Calculated properties

Crystal & Symmetry & Case & Method & Remark & Result & expt. \\
\hline
hexagonal In1 P1 & P6$_{3}$mc, no. 186 & keeping the InAs lattice & AM05 & - & bulk modulus B 35 GPa & unstrained In1 P1 (F-43m): bulk modulus = 72.9 GPa \\
MgCuP & Pnma & +1% biaxial strain in the (100) plane & DFT-PBEsol & - & strain energy 1.831 meV per atom; half-trace of the in-plane stress tensor (compression negative) 2.156 GPa & - \\
tetragonal Ba2 Ni1 O6 V1 & P4/mmm, no. 123 & - & DFT-PBE & - & formation energy per atom -2.12 eV atom⁻¹ & - \\
PbSi3C3Sn & P3m1 & - & rVV10 & - & atomic volume 15.6 Å^3/atom & - \\
cubic Cl3 Cu1 K1 & Pm$\bar{3}$m, no. 221 & - & DFT-PBE & - & calculated bandgap 0.00 eV & - \\
trigonal Al3 Ga1 N4 & P3m1, no. 156 & - & PBE0 & - & calculated min. direct gap 5.601 eV & Al3 Ga1 N4 (alloy, P63mc): band gap = 5.2 eV (film, doped, 295 K, photoluminescence) \\
monoclinic Mo3 O12 W1 & Pm, no. 6 & - & r2SCAN+rVV10 & doubtful: it includes the strain energy of another functional's geometry & formation energy per atom -2.15 eV atom⁻¹ & - \\
triclinic Ge1 N4 O2 Si2 Ti1 & P1, no. 1 & -2.4% uniaxial deformation along [010] & DFT-PBEsol & - & atomic volume 13.1 Å^3/atom & - \\